Simulation summary

r2SCAN gives BaLaSb [I4/mmm] (remark: the magnetic order is undecided) a maximum local magnetic moment of 0.37 μ_B, a volume magnetization μ<sub>0M</sub> of 0.08 T, a magnitude of the spin polarization at the Fermi level of 42 % and an E(lowest non-FM order) − E(FM) of 1 meV per magnetic atom.

PBEsol predicts that TbScTe [P4/nmm] (remark: 4f moments left out; the magnetic order is undecided) has a maximum local magnetic moment of 0.33 μ_B, a volume magnetization μ<sub>0M</sub> of 0.00 T, a magnitude of the spin polarization at the Fermi level of 0.00 % and an E(lowest non-FM order) − E(FM) of -3 meV per magnetic atom.

r2SCAN+U gives V<sub>4</sub>O<sub>7</sub>F<sub>5</sub> [P1] a maximum local magnetic moment of 0.63 μ_B, a volume magnetization μ<sub>0M</sub> of 0.00 T and an E(lowest non-FM order) − E(FM) of -18 meV per magnetic atom.

In the lab, KMoO(PO4)Cl (C2/m) shows an ordered moment of 0.54 μB (for Mo, 1.5 K, neutron powder diffraction). r2SCAN+U gives KMoO(PO<sub>4</sub>)Cl [P4/nmm] a maximum local magnetic moment of 0.42 μ_B, a volume magnetization μ<sub>0M</sub> of 0.00 T and an E(lowest non-FM order) − E(FM) of -2 meV per magnetic atom.